CaCrO3 (Pnma), (001) surface, 10.5 Å film
functional: optPBE-vdW
remark: not the ground state
computed electronic band gap: 0.00 eV

SmN (Fm-3m, no. 225)
functional: HISS
remark: doubtful: the run may have ended in a false, metastable or unconverged electronic or spin state
computed electronic band gap: 0.00 eV
measured: SmN (Fm-3m): optical gap = 1.3 eV (give or take 0.1, at an unstated temperature, by optical reflection and transmission, on a polycrystalline film)

Sr2Sn2Bi (Cmmm, no. 65)
functional: HISS
computed electronic band gap: 0.00 eV

Hg3Mg6Se4S2Te3 (Cm)
functional: DFT-HSE06
computed electronic band gap: 1.11 eV

Ni3In (Pm-3m, no. 221)
functional: DFT-PBEsol
computed electronic band gap: 0.00 eV
measured: Ni3In (P63/mmc): band gap = 0 eV (a metal, no gap)

Ba2InO3Br (P4/nmm, no. 129), (100) facet, thickness t = 10.6 Å
functional: N12-SX
computed electronic band gap: 2.69 eV

Pd3CuIn2 (P4/mmm, no. 123), (101) facet, thickness t = 9.2 Å
functional: mBEEF
computed electronic band gap: 0.00 eV

TiTaB3 (Cmcm, no. 63), (001) facet, thickness t = 10.7 Å
functional: r2SCAN+SOC
computed electronic band gap: 0.00 eV

WTiO4 (P21212), (100) surface, 11.6 Å film
functional: DFT (LDA)
computed electronic band gap: 0.00 eV

HfZrTi2S8 (C2/m), sheet, 2 layers
functional: HSE06+D3
computed electronic band gap: 1.19 eV

CaHOAt (C2/m, no. 12), (010) facet, thickness t = 10.4 Å
functional: DFT-HSE06
computed electronic band gap: 4.07 eV

Ti5Cu3 (Im-3m)
functional: DFT-PBEsol
computed electronic band gap: 0.00 eV

HfTiSe3Te (Pm)
functional: DFT (LDA)
computed electronic band gap: 0.00 eV

KNa2YCl6 (R3)
functional: HSEsol
computed electronic band gap: 6.69 eV

LaYPdCu (F-43m), (110) surface, 7.5 Å film
functional: DFT-HSE06
computed electronic band gap: 0.00 eV

Nb2Co3Ag (Ama2), (010) surface, 12.4 Å film
functional: vdW-DF-cx
computed electronic band gap: 0.00 eV

K2AuAgO4 (Amm2, no. 38), (010) facet, thickness t = 10.7 Å
functional: r2SCAN+D3(BJ)-ATM
computed electronic band gap: 0.46 eV

Ba2Mg2AsPH2 (P31m, no. 157)
functional: DFT-r2SCAN
computed electronic band gap: 2.24 eV

Mn4FePtNi4, thin film exposing the (110) face, roughly 9 angstroms thick, using the ordered phase's crystallographic axes, outermost manganese atoms replaced by chromium
functional: DFT-HSE06
computed electronic band gap: 0.00 eV

IrRh3Cu3 (P6_3/m, no. 176), (0001) facet, thickness t = 6.5 Å
functional: DFT-HSE06
computed electronic band gap: 0.00 eV

Ba2Pt2Al (R-3m, no. 166), (11-20) facet, thickness t = 6.5 Å
functional: DFT-HSE06
computed electronic band gap: 0.00 eV

Al2SSe2 (Imm2, no. 44), (110) facet, thickness t = 10.8 Å
functional: HISS
computed electronic band gap: 3.64 eV

AuSn2Sb (R3m, no. 160)
functional: DFT-HSE06
computed electronic band gap: 0.00 eV

Fe2PtNi (I4/mmm), (100) surface, 5.5 Å film
functional: DFT-HSE06
computed electronic band gap: 0.00 eV

TiAl2 (P2/m, no. 10)
functional: MS-PBEl
computed electronic band gap: 0.00 eV

CaPdSeO6 (P312, no. 149)
functional: HISS
computed electronic band gap: 4.40 eV

GeBi2Se4 (Cm, no. 8)
functional: HSE03
computed electronic band gap: 0.42 eV

YCo2BGe (I4mm, no. 107), (100) facet, thickness t = 5.6 Å
functional: HSE12
computed electronic band gap: 0.00 eV

WSTe (R3m, no. 160), 2D sheet, 2L
functional: GW (G0W0@r2SCAN)
computed electronic band gap: 1.17 eV

Ag4CuIn (P4/mmm)
functional: DFT-r2SCAN
computed electronic band gap: 0.00 eV

ordered Sr0.8Ca0.2O (I4/m, no. 87), (001) facet, thickness t = 7.6 Å
functional: WC
remark: doubtful
computed electronic band gap: 3.32 eV

Li3TaO4 (I-43m, no. 217)
functional: DFT-HSE06
computed electronic band gap: 6.14 eV
measured: Li3TaO4 (alloy, Fm-3m): band gap = 4.65 eV